Simulation summary

At the RPBE level, the (11-20) surface of Cd2MgO3 (space group P3m1) (6.9 Å thick) shows an EA of 4.33 eV.

At the DFT (PBEsol) level, the (010) surface of HfPtSi2 (space group Pmc21) (13.6 Å thick) shows a mean nearest-neighbour distance of 2.525 Å, a separation of the film's two opposite outermost atomic planes of 12.62 Å and a minimum atomic pair distance r_min of 2.442 Å.

According to DFT (PBE), Ga4SbAs3 (space group P-43m) has a polycrystalline shear modulus in the Voigt-Reuss-Hill approximation of 35.16 GPa, a Young's modulus (Voigt–Reuss–Hill average) of 86.96 GPa, a mixing enthalpy with respect to F-43m GaSb and F-43m GaAs of 24.55 meV atom⁻¹, a Poisson's ratio (Voigt–Reuss–Hill average) of 0.237, a calculated Vickers hardness (empirical relation) of 5.309 GPa and a longitudinal acoustic velocity (polycrystalline average) of 4.455 km s⁻¹.

At the SevenNet-l3i5 (machine-learned potential) level, the (001) surface of alpha-cristobalite silicon(IV) oxide (10.6 Å thick) shows a surface energy of 1.90 J m⁻². In the lab, SiO2 (amorphous) shows a mean surface energy of 0.259 J/m² (296 K, heat of solution).

According to DFT (PBE), Al3Ga2InN6 (space group P1) has an average bond length from In to its 4 closest atoms of 2.158 Å.

According to PET-OMAD-S+D3(BJ) (machine-learned potential), a Ga-on-Si substitution (Ga_{Si}) (site 3 of 3) in 6H-carborundum (1 in every 24 substituted) has an energy of substitution of 2.35 eV.

At the MACE-MPA-0 (machine-learned potential) level, a neutral O vacancy defect (Vac_{O}) (next to 2 Ru) in Ba3O9Ru2Zr (space group P63/mmc) (pure-element reservoirs, 30-atom supercell) shows a formation energy of 3.48 eV.

At the DFT (PBE) level, Ba4Se3S (space group Pm-3m) shows a longitudinal acoustic velocity (polycrystalline average) of 3.752 km s⁻¹, a transverse wave speed cT in a polycrystalline solid of 2.155 km s⁻¹ and a θD^el of 215.8 K.

According to DFT (PBEsol), the (001) surface of sodium hydride (NaH) (space group Fm-3m) (7.2 Å thick) has an EA of 0.95 eV.

According to DFT (PBE), nickel disilicide (NiSi2) (space group Fm-3m) has a density of electronic states g(E) within roughly 0.4 eV on either side of the Fermi level of 0.298 states/eV per atom.

At the HSE06@PBE level, Ba4CsI12Rb3 (space group Pm) shows a calculated band gap Eg of 4.57 eV.

According to RPBE, a neutral F vacancy (site 1 of 3) in Mg3ZnF8 (space group Immm) (36-atom cell) has a calculated largest Eg near the Fermi energy of 4.312 eV and a calculated HOMO-LUMO gap of 0.554 eV.

According to HSE06@PBE, 1T-stannic selenide (space group P-3m1) has a calculated smallest direct gap of 1.812 eV. When SnSe2 (P-3m1) is measured, the smallest direct gap is 1.97 eV (CdI2 type, single crystal, 77 K, allowed direct transitions, optical absorption edge).

At the DFT (PBE) level, the (001) surface of Th2S3-type Ti2O3 (space group Pnma) (4.1 Å film) shows a mean nearest-neighbour distance of 1.895 Å, a separation of the film's two opposite outermost atomic planes of 3.120 Å and a minimum atomic pair distance r_min of 1.792 Å.

According to r2SCAN meta-GGA, AlGaIn2S2Se4 (space group P1) has a cell volume per atom of 22.2 Å³/atom.

At the DFT (PBE) level, the (11-20) surface of NaBiSeTe (space group R3m) (8.7 Å film) shows a surface energy of 0.29 J m⁻².

At the MACE-MPA-0 (machine-learned potential) level, FeGe4Mn (space group I422) shows a polycrystalline shear modulus in the Voigt-Reuss-Hill approximation of 47.85 GPa, a Young's modulus (Voigt–Reuss–Hill average) of 121.9 GPa, a C11 of 170.0 GPa, a C12 of 43.40 GPa, a C13 of 53.30 GPa and a C33 of 168.1 GPa.

According to PET-OMat-S+D3(BJ) (machine-learned potential), a neutral Cl vacancy in demicheleite-(Cl) (BiSCl) (space group Pnma) (24-atom cell, from the pure elements) has a formation energy of 2.80 eV.

According to PET-OMAD-S (machine-learned potential), a neutral Be vacancy defect (Vac_{Be}) (12-fold site) in Be12Ti (space group C2/m) (titanium-rich, 26 atoms/cell) has a formation energy of 1.38 eV.

According to DFT (PBEsol), the (100) surface of Hg5S4Se (space group I-4m2) (8.4 Å film) has a surface energy of 0.21 J m⁻².

At the DFT (PBEsol) level, GeO4Si (space group Pmmm) shows an a-axis length of 2.782 Å, a lattice constant b of 6.102 Å and a c of 6.117 Å.

According to DFT-LDA, the (010) surface of Sb4Se3Te3 (space group C2/m) (6.2 Å thick) has a vacuum work function of 4.99 eV.

According to rev-vdW-DF2, the (110) surface of chalcopyrite CuGaSe2 (space group I-42d) (6.0 Å film) has a calculated band gap Eg of 0.82 eV. Experiment gives bulk CuGaSe2 (I-42d) a band gap of 1.6 eV.

At the vdW-DF2 level, the (11-20) surface of copper chromium diselenide (CuCrSe2) (space group R3m) (7.4 Å thick) shows a vacuum work function of 5.11 eV.

At the r2SCAN meta-GGA level, the (110) surface of TaAs (space group I41md) (3.6 Å film) shows a calculated band gap Eg of 0.00 eV.

According to HSE06 hybrid DFT, the (001) surface of diamond-cubic germanium (space group Fd-3m) (H-capped slab of thickness 4.3 Å) has a calculated smallest direct gap of 2.935 eV.

According to DFT (PBE), Al2InP3 (space group Imm2) has a calculated smallest direct gap of 1.681 eV.

At the MACE-MPA-0 (machine-learned potential) level, α-elemental tin (space group Fd-3m) shows a bulk elastic modulus of 36 GPa. In the lab, it shows a bulk modulus of 42.6 GPa (α (diamond cubic)).

At the PET-OMat-S (machine-learned potential) level, InNSm3 (space group Pm-3m) shows a cell volume per atom of 24.3 Å³/atom. In the lab, it shows a volume of 23.64 Å³/atom (diffraction).

According to SevenNet-l3i5 (machine-learned potential), ZrO2 (space group P42/nmc) has a cell volume per atom of 11.7 Å³/atom. When it is measured, the volume is 11.16 Å³/atom (diffraction).

At the DFT (PBEsol) level, the (010) surface of TiSiN2O (space group Cc) (11.6 Å film) shows a surface energy of 1.60 J m⁻².

At the DFT (PBEsol) level, the (010) surface of TiTaAl4 (space group Amm2) (7.9 Å film) (remark: doubtful: it includes the strain energy of another functional's geometry) shows a surface energy of 2.05 J m⁻².